Calculated properties

When BiInO3 (C2/c) is calculated with r2SCAN, the C11 is 153 GPa, the C12 is 39.2 GPa, the C13 is 76.9 GPa, the C22 is 117 GPa, the C23 is 52.8 GPa and the C33 is 197 GPa.
When cubic potassium aluminate is calculated with r2SCAN, the number of electrons in occupied 3p states per K atom is 6.0, the normalized first moment of the occupied K 3p projected density of states about the VBM is -13.51 eV, the number of electrons in occupied 3p states per Al atom is 0.8, the normalized first moment of the occupied Al 3p projected density of states about the VBM is -2.92 eV, the number of electrons in occupied 2p states per O atom is 5.3 and the normalized first moment of the occupied O 2p projected density of states about the VBM is -2.02 eV.
When rhombohedral FeO12P3TiZn (R3c) is calculated with r2SCAN+U, the EFG tensor eigenvalue V_zz for Ti is 0.31 ×10²¹ V/m², the electric field gradient asymmetry η at the titanium nucleus is 0.00, the Ti quadrupolar coupling constant C_Q (absolute value) is 1.84 MHz, the highest Ti NQR frequency is 0.393 MHz, the EFG tensor eigenvalue V_zz for P is 1.89 ×10²¹ V/m² and the electric field gradient asymmetry η at the phosphorus nucleus is 0.67.
We ran r2SCAN on α-ruthenium tetraphosphide (P21/c) and found that its m_e* is 0.76 mₑ.
When tetragonal Bi2Ca2SSr2 (I4/mmm) is calculated with HSE06, the theoretical minimum direct band gap is 1.25 eV, the theoretical band gap with SOC is 0.76 eV and the theoretical E_g^dir (with SOC) is 0.77 eV.
When tetragonal ScZn5Zr2 (I4/mmm) is calculated with r2SCAN, the unscreened plasma energy of the conduction electrons is 3.25 eV, the minimum unscreened plasma energy over polarizations is 2.51 eV, the position of the lowest plasmon resonance is 14.51 eV, the solar absorptance at zero transmittance is 45 %, the visible light transmittance of a 10 nm film is 21 % and the energy width ΔE of the hyperbolic window is 0.00 eV.
When orthorhombic Ba2SnTe5 (Pnma) is calculated with r2SCAN+rVV10, the cell volume per atom is 36.6 Å³/atom. Experimentally, Ba2SnTe5 (P21/c) has a volume of 36.63 Å³/atom (293 K, diffraction).
We ran r2SCAN on monoclinic Ac2N6NpPu (P21/c) and found that its cell volume per atom is 15.6 Å³/atom.
When rhombohedral AsSc8Se3Te4 (R-3m) is calculated with r2SCAN, the average Bader volume per Sc atom is 12.0 Å³, the average Bader volume per As atom is 31.0 Å³, the average Bader volume per Te atom is 37.3 Å³ and the average Bader volume per Se atom is 29.9 Å³.
We ran r2SCAN+rVV10 on 1T-Br2CGd2 and found that its mean combined spin moment of each Gd atom and the polarization it induces is 7 μ_B.
When orthorhombic Ge3Ni2 (Pnma) is calculated with r2SCAN, the shear modulus G is 64.8 GPa, the Young's modulus is 165 GPa, the Poisson's ratio (μ) is 0.28, the ρ is 7.61 g cm⁻³, the bulk modulus under hydrostatic loading is 118 GPa and the A^U is 1.2.
When tetragonal CrN2Ni (I-42d) is calculated with HSE06, the theoretical VBM–CBM gap is 0.00 eV.
We ran r2SCAN on YSc3Cu4 (P4/mmm) and found that its ε′(633 nm) is -2.4 and its imaginary permittivity ε″ at 633 nm is 8.3.
We ran r2SCAN on Hf3WFe8 (R3m) and found that its shear modulus G is 100 GPa, its Young's modulus is 252 GPa, its Poisson's ratio (μ) is 0.25, its ρ is 11.5 g cm⁻³, its bulk modulus under hydrostatic loading is 171 GPa and its A^U is 0.09.
When hexagonal NiSb2Zr2 (P63/mmc) is calculated with r2SCAN, the Ni–Sb nearest-neighbor distance is 2.44 angstrom and the Zr–Sb nearest-neighbor distance is 2.90 angstrom.
We ran r2SCAN on monoclinic K4MnO8Tl3 (C2/m) and found that its ΔE_f is -1.33 eV/atom.
We ran r2SCAN on D03 CoFe3 (Fm-3m) and found that its compression modulus is 202 GPa.
When tetragonal Ga2Pd4Sr (P42/mnm) is calculated with r2SCAN, the average Bader volume per Sr atom is 17.6 Å³, the average Bader volume per Pd atom is 19.2 Å³ and the average Bader volume per Ga atom is 14.9 Å³.
We ran r2SCAN on orthorhombic AuHo (Cmcm) and found that its C11 is 115 GPa, its C12 is 68.6 GPa, its C13 is 73.8 GPa, its C22 is 150 GPa, its C23 is 87.5 GPa and its C33 is 136 GPa.
We ran r2SCAN on monoclinic C3Sc2W2 (C2/m) and found that its cell volume per atom is 13.0 Å³/atom.
We ran r2SCAN+rVV10 on C8H7N3O4 (P-1) and found that its density of states effective mass for electrons is 6.5 mₑ, its electron effective density of states (Nc) at 300 K is 4.1e+20 per cm³, its energy offset of the second conduction band from the first is 0.02 eV, its hole effective mass m_h* is 10 mₑ, its hole DOS mass m_dh is 13 mₑ and its effective valence band density of states (300 K) is 1.1e+21 per cm³.
When monoclinic Na2O7Os (P21) is calculated with r2SCAN, the net magnetization is 0.14 T.
When triclinic CaCl6FeNa2 (P1) is calculated with r2SCAN+U shifted to the HSE06 gap, the n (λ = 589 nm, E at 63° to c) is 1.71, the refractive index at 589 nm in a direction 30° from the b axis is 1.71 and the refractive index for 589 nm light polarised at an angle of 23° to the a-axis is 1.72.
When indium vanadate-V is calculated with r2SCAN, the ΔE_f is -2.22 eV/atom.
We ran r2SCAN on Sc2NiAl4Si2 (I4/mmm) and found that its compression modulus is 109 GPa.
When triclinic Bi2MnNa3Se6 (P-1) is calculated with HSE06, the theoretical VBM–CBM gap is 0.33 eV.
We ran r2SCAN on tetragonal Ge2O8ScTa (I-4m2) and found that its density of states effective mass for electrons is 2.9 mₑ, its electron effective density of states (Nc) at 300 K is 1.2e+20 per cm³, its energy offset of the second conduction band from the first is 0.78 eV, its hole effective mass m_h* is 3.1 mₑ, its hole DOS mass m_dh is 4.6 mₑ and its effective valence band density of states (300 K) is 2.4e+20 per cm³.
We ran r2SCAN on monoclinic CrFLaO4 (C2/m) and found that its Cr–O nearest-neighbor distance is 1.61 angstrom and its La–F nearest-neighbor distance is 2.33 angstrom.
When rhombohedral O9Ra3Re2 (R-3m) is calculated with r2SCAN, the cell volume per atom is 14.8 Å³/atom.
When monoclinic Ce2F12Na5 (C2/m) is calculated with HSE06, the theoretical VBM–CBM gap is 0.20 eV.
We ran r2SCAN on Ta7Nb (I4/mmm) and found that its ΔE_f is 0.00 eV/atom.
When tetragonal Ca2PdRh3Sn4 (P-4m2) is calculated with r2SCAN, the EFG tensor eigenvalue V_zz for Ca is 0.85 ×10²¹ V/m², the electric field gradient asymmetry η at the calcium nucleus is 0.38, the Ca quadrupolar coupling constant C_Q (absolute value) is 0.837 MHz, the highest Ca NQR frequency is 0.177 MHz, the EFG tensor eigenvalue V_zz for Pd is 5.92 ×10²¹ V/m² and the electric field gradient asymmetry η at the palladium nucleus is 0.00.